Relaxed structures from a DFT study of Ge (Fd-3m) with O on 0.781% of the Ge sites (3.4×10²⁰ cm⁻³); periodic array of neutral dopants, at the undoped r2SCAN lattice

They can include metastable forms, forms that only their symmetry keeps from distorting, and reference structures, such as a clean host or a free molecule. Many lattices were held, and may come from another functional.

A doped cell (127 Ge and 1 O atoms), relaxed in r2SCAN on the undoped crystal's lattice:
128
Lattice="0 11.353 11.353 11.353 0 11.353 11.353 11.353 0" pbc="T T T"
Ge 9.286 9.373 0.561
Ge 0.753 0.711 0.672
Ge 3.609 3.568 0.73
Ge 6.415 6.416 0.716
Ge 3.543 0.724 3.54
Ge 0.681 3.553 3.511
Ge 3.546 6.386 3.548
Ge 9.249 6.386 3.548
Ge 6.415 9.217 3.518
Ge 12.061 9.232 3.527
Ge 9.226 12.066 3.517
Ge 6.415 3.555 3.578
Ge 10.633 10.644 4.948
Ge 13.444 13.487 4.939
Ge 4.961 4.965 4.969
Ge 7.814 7.794 4.956
Ge 6.312 0.757 6.375
Ge 3.48 3.577 6.357
Ge 0.681 6.423 6.381
Ge 6.415 6.356 6.379
Ge 12.061 6.366 6.394
Ge 3.609 9.204 6.366
Ge 9.229 9.215 6.377
Ge 14.872 9.223 6.385
Ge 6.408 12.064 6.376
Ge 12.043 12.065 6.373
Ge 9.224 14.913 6.373
Ge 9.286 3.399 6.534
Ge 7.823 4.922 7.804
Ge 5.005 7.783 7.802
Ge 10.633 7.787 7.805
Ge 7.817 10.638 7.8
Ge 13.449 10.64 7.802
Ge 10.633 13.489 7.798
Ge 16.227 13.511 7.776
Ge 13.444 16.348 7.799
Ge 12.106 3.51 9.225
Ge 6.312 3.558 9.177
Ge 3.543 6.394 9.21
Ge 9.226 6.355 9.228
Ge 14.896 6.378 9.239
Ge 6.408 9.214 9.226
Ge 12.043 9.212 9.227
Ge 0.753 9.262 9.223
Ge 3.579 12.063 9.224
Ge 9.226 12.063 9.224
Ge 14.859 12.063 9.224
O 19.608 12.063 9.224
Ge 6.408 14.911 9.223
Ge 12.043 14.913 9.222
Ge 9.226 17.77 9.22
Ge 17.665 9.214 9.272
Ge 18.986 13.298 10.459
Ge 10.65 4.914 10.622
Ge 7.816 7.787 10.647
Ge 13.444 7.777 10.649
Ge 4.996 10.643 10.644
Ge 7.817 13.487 10.649
Ge 13.449 13.485 10.647
Ge 10.633 16.338 10.643
Ge 16.295 16.321 10.648
Ge 10.633 10.636 10.65
Ge 16.227 10.614 10.673
Ge 13.501 19.171 10.651
Ge 9.201 3.396 11.91
Ge 12.034 6.349 12.068
Ge 6.39 6.365 12.058
Ge 3.582 9.22 12.066
Ge 9.224 9.212 12.075
Ge 14.833 9.195 12.092
Ge 17.665 12.015 12.073
Ge 6.408 12.061 12.072
Ge 12.043 12.06 12.075
Ge 9.229 14.91 12.072
Ge 14.872 14.902 12.064
Ge 12.061 17.76 12.055
Ge 19.176 10.642 13.436
Ge 22.003 13.46 13.429
Ge 19.176 16.249 13.411
Ge 10.636 19.217 13.423
Ge 13.492 4.962 13.476
Ge 10.638 7.791 13.495
Ge 16.313 7.807 13.48
Ge 7.816 10.64 13.5
Ge 13.444 10.638 13.51
Ge 5.005 13.485 13.504
Ge 10.633 13.481 13.5
Ge 16.295 13.486 13.483
Ge 7.814 16.331 13.493
Ge 13.463 16.328 13.489
Ge 16.343 19.145 13.495
Ge 13.501 21.989 13.468
Ge 9.197 6.386 14.901
Ge 6.39 9.229 14.922
Ge 12.034 9.219 14.938
Ge 14.896 12.048 14.909
Ge 9.226 12.059 14.932
Ge 12.061 14.893 14.921
Ge 17.743 14.896 14.88
Ge 14.897 17.739 14.901
Ge 13.492 7.81 16.325
Ge 16.358 10.64 16.297
Ge 13.501 13.489 16.333
Ge 19.169 13.485 16.302
Ge 16.343 16.333 16.307
Ge 21.991 16.334 16.306
Ge 13.463 19.15 16.312
Ge 16.295 21.992 16.318
Ge 10.65 10.665 16.373
Ge 7.823 13.483 16.365
Ge 10.636 16.261 16.379
Ge 19.176 19.229 16.391
Ge 14.935 14.905 17.735
Ge 17.743 17.76 17.744
Ge 12.106 12.061 17.776
Ge 9.201 9.377 17.891
Ge 13.555 10.618 19.133
Ge 16.349 13.482 19.158
Ge 13.501 16.307 19.151
Ge 19.169 16.338 19.155
Ge 16.295 19.157 19.153
Ge 22.003 19.211 19.18
Ge 18.986 22.18 19.342
Ge 10.684 13.239 19.401
Ge 22.037 22.239 21.754
Ge 13.555 13.507 22.021
Ge 16.358 16.342 22
Ge 19.176 19.203 21.998

A doped cell (127 Ge and 1 O atoms), relaxed in r2SCAN on the undoped crystal's lattice:
128
Lattice="0 11.353 11.353 11.353 0 11.353 11.353 11.353 0" pbc="T T T"
Ge 0.694 0.62 0.694
Ge 3.529 3.547 0.694
Ge 6.387 6.405 0.694
Ge 9.314 9.24 0.694
Ge 0.694 3.547 3.529
Ge 6.363 3.571 3.516
Ge 3.536 6.398 3.536
Ge 6.387 9.24 3.529
Ge 9.227 12.06 3.532
Ge 3.555 0.709 3.555
Ge 9.225 6.379 3.555
Ge 12.079 9.208 3.567
Ge 4.952 4.981 4.952
Ge 7.803 7.818 4.951
Ge 10.644 10.642 4.959
Ge 13.469 13.484 4.951
Ge 6.377 0.76 6.377
Ge 3.516 3.571 6.363
Ge 9.174 3.557 6.377
Ge 0.694 6.405 6.387
Ge 6.363 6.418 6.363
Ge 12.061 6.371 6.4
Ge 3.529 9.24 6.387
Ge 9.223 9.228 6.38
Ge 14.915 9.225 6.4
Ge 6.385 12.063 6.385
Ge 12.059 12.064 6.38
Ge 9.223 14.902 6.385
Ge 7.778 5.002 7.778
Ge 4.951 7.818 7.803
Ge 10.639 7.807 7.801
Ge 7.803 10.644 7.803
Ge 13.479 10.648 7.801
Ge 10.643 13.483 7.803
Ge 16.285 13.509 7.778
Ge 13.469 16.336 7.803
O 8.748 1.186 8.748
Ge 6.377 3.557 9.174
Ge 3.555 6.379 9.225
Ge 9.215 6.39 9.215
Ge 14.901 6.385 9.224
Ge 6.38 9.228 9.223
Ge 12.06 9.227 9.221
Ge 3.532 12.06 9.227
Ge 9.222 12.065 9.222
Ge 14.897 12.071 9.215
Ge 6.385 14.902 9.223
Ge 12.059 14.907 9.223
Ge 9.227 17.755 9.227
Ge 11.977 3.466 9.254
Ge 0.694 9.24 9.314
Ge 17.821 9.31 9.254
Ge 19.242 13.398 10.39
Ge 10.64 4.978 10.64
Ge 7.801 7.807 10.639
Ge 13.479 7.807 10.639
Ge 4.959 10.642 10.644
Ge 10.641 10.646 10.641
Ge 16.309 10.647 10.64
Ge 7.803 13.483 10.643
Ge 13.479 13.486 10.639
Ge 10.644 16.327 10.644
Ge 16.333 16.307 10.647
Ge 13.499 19.141 10.667
Ge 9.254 3.466 11.977
Ge 17.821 12.033 11.977
Ge 6.4 6.371 12.061
Ge 12.06 6.391 12.06
Ge 3.567 9.208 12.079
Ge 9.221 9.227 12.06
Ge 14.895 9.227 12.06
Ge 6.38 12.064 12.059
Ge 12.06 12.066 12.06
Ge 9.223 14.907 12.059
Ge 14.915 14.886 12.061
Ge 12.079 17.72 12.079
Ge 16.369 13.469 13.443
Ge 19.171 16.27 13.443
Ge 13.475 4.968 13.475
Ge 10.639 7.807 13.479
Ge 16.319 7.812 13.475
Ge 7.801 10.648 13.479
Ge 13.479 10.648 13.479
Ge 19.195 10.617 13.454
Ge 22.022 13.445 13.454
Ge 4.951 13.484 13.469
Ge 10.639 13.486 13.479
Ge 7.803 16.336 13.469
Ge 13.497 16.296 13.497
Ge 10.667 19.141 13.499
Ge 16.343 19.143 13.497
Ge 13.499 21.973 13.499
Ge 9.224 6.385 14.901
Ge 6.4 9.225 14.915
Ge 12.06 9.227 14.895
Ge 9.215 12.071 14.897
Ge 14.901 12.063 14.901
Ge 12.061 14.886 14.915
Ge 17.748 14.891 14.896
Ge 14.909 17.731 14.909
Ge 13.475 7.812 16.319
Ge 10.64 10.647 16.309
Ge 16.319 10.643 16.319
Ge 7.778 13.509 16.285
Ge 19.166 13.473 16.317
Ge 10.647 16.307 16.333
Ge 16.325 16.315 16.325
Ge 21.997 16.321 16.319
Ge 13.497 19.143 16.343
Ge 16.333 21.993 16.333
Ge 13.443 13.469 16.369
Ge 19.171 19.197 16.369
Ge 14.896 14.891 17.748
Ge 17.748 17.744 17.748
Ge 9.254 9.31 17.821
Ge 11.977 12.033 17.821
Ge 13.454 10.617 19.195
Ge 10.39 13.398 19.242
Ge 16.317 13.473 19.166
Ge 13.443 16.27 19.171
Ge 19.166 16.323 19.166
Ge 16.369 19.197 19.171
Ge 22.022 19.186 19.195
Ge 19.242 22.25 19.242
Ge 21.882 22.111 21.882
Ge 13.454 13.445 22.022
Ge 16.319 16.321 21.997
Ge 19.195 19.186 22.022

A doped cell (127 Ge and 1 O atoms), relaxed in r2SCAN on the undoped crystal's lattice:
128
Lattice="0 11.353 11.353 11.353 0 11.353 11.353 11.353 0" pbc="T T T"
Ge 0.665 0.716 0.665
Ge 3.547 3.549 0.71
Ge 6.385 6.387 0.71
Ge 9.218 9.269 0.665
Ge 3.548 0.711 3.548
Ge 0.71 3.549 3.547
Ge 6.385 3.549 3.549
Ge 3.548 6.386 3.548
Ge 9.223 6.386 3.548
Ge 6.385 9.223 3.547
Ge 12.06 9.227 3.544
Ge 9.224 12.063 3.544
Ge 4.967 4.967 4.967
Ge 7.805 7.806 4.968
Ge 10.642 10.645 4.967
Ge 13.481 13.482 4.968
Ge 6.431 0.716 6.431
Ge 3.549 3.549 6.385
Ge 9.218 3.503 6.431
Ge 0.71 6.387 6.385
Ge 6.385 6.385 6.385
Ge 12.06 6.382 6.389
Ge 3.547 9.223 6.385
Ge 9.223 9.225 6.387
Ge 14.905 9.227 6.389
Ge 6.387 12.062 6.387
Ge 12.062 12.063 6.387
Ge 9.225 14.9 6.387
Ge 7.803 4.965 7.803
Ge 4.968 7.806 7.805
Ge 10.642 7.805 7.807
Ge 7.806 10.644 7.806
Ge 13.482 10.645 7.807
Ge 10.643 13.481 7.806
Ge 16.322 13.484 7.803
Ge 13.481 16.319 7.805
O 9.224 0.71 9.224
Ge 6.431 3.503 9.218
Ge 12.018 3.503 9.23
Ge 3.548 6.386 9.223
Ge 9.224 6.382 9.224
Ge 14.901 6.386 9.226
Ge 6.387 9.225 9.223
Ge 12.062 9.225 9.225
Ge 0.665 9.269 9.218
Ge 17.784 9.269 9.23
Ge 3.544 12.063 9.224
Ge 9.224 12.063 9.224
Ge 14.905 12.063 9.224
Ge 6.387 14.9 9.225
Ge 12.062 14.9 9.223
Ge 9.224 17.743 9.224
Ge 19.289 13.351 10.513
Ge 10.646 4.965 10.646
Ge 7.807 7.805 10.642
Ge 13.481 7.806 10.644
Ge 4.967 10.645 10.642
Ge 10.643 10.644 10.643
Ge 16.322 10.641 10.646
Ge 7.806 13.481 10.643
Ge 13.482 13.48 10.642
Ge 10.642 16.32 10.642
Ge 16.342 16.298 10.643
Ge 13.46 19.18 10.643
Ge 9.23 3.503 12.018
Ge 17.784 12.056 12.018
Ge 6.389 6.382 12.06
Ge 12.063 6.385 12.063
Ge 3.544 9.227 12.06
Ge 9.225 9.225 12.062
Ge 14.902 9.223 12.063
Ge 6.387 12.063 12.062
Ge 12.062 12.062 12.062
Ge 9.223 14.9 12.062
Ge 14.905 14.898 12.06
Ge 12.06 17.743 12.06
Ge 13.482 4.967 13.482
Ge 10.644 7.806 13.481
Ge 16.32 7.805 13.482
Ge 7.807 10.645 13.482
Ge 13.481 10.643 13.481
Ge 19.156 10.641 13.48
Ge 4.968 13.482 13.481
Ge 10.642 13.48 13.482
Ge 16.342 13.482 13.46
Ge 21.999 13.484 13.48
Ge 7.805 16.319 13.481
Ge 13.481 16.32 13.481
Ge 19.158 16.298 13.46
Ge 10.643 19.18 13.46
Ge 16.32 19.158 13.481
Ge 13.46 21.996 13.46
Ge 9.226 6.386 14.901
Ge 6.389 9.227 14.905
Ge 12.063 9.223 14.902
Ge 9.224 12.063 14.905
Ge 14.901 12.061 14.901
Ge 12.06 14.898 14.905
Ge 17.742 14.898 14.897
Ge 14.901 17.739 14.901
Ge 13.482 7.805 16.32
Ge 10.646 10.641 16.322
Ge 16.321 10.643 16.321
Ge 7.803 13.484 16.322
Ge 13.46 13.482 16.342
Ge 19.159 13.48 16.32
Ge 10.643 16.298 16.342
Ge 16.32 16.32 16.32
Ge 21.997 16.319 16.321
Ge 13.481 19.158 16.32
Ge 19.158 19.18 16.342
Ge 16.342 21.996 16.342
Ge 14.897 14.898 17.742
Ge 17.742 17.743 17.742
Ge 9.23 9.269 17.784
Ge 12.018 12.056 17.784
Ge 13.48 10.641 19.156
Ge 16.32 13.48 19.159
Ge 13.46 16.298 19.158
Ge 19.159 16.32 19.159
Ge 16.342 19.18 19.158
Ge 21.999 19.16 19.156
Ge 10.513 13.351 19.289
Ge 19.289 22.127 19.289
Ge 21.866 22.127 21.866
Ge 13.48 13.484 21.999
Ge 16.321 16.319 21.997
Ge 19.156 19.16 21.999
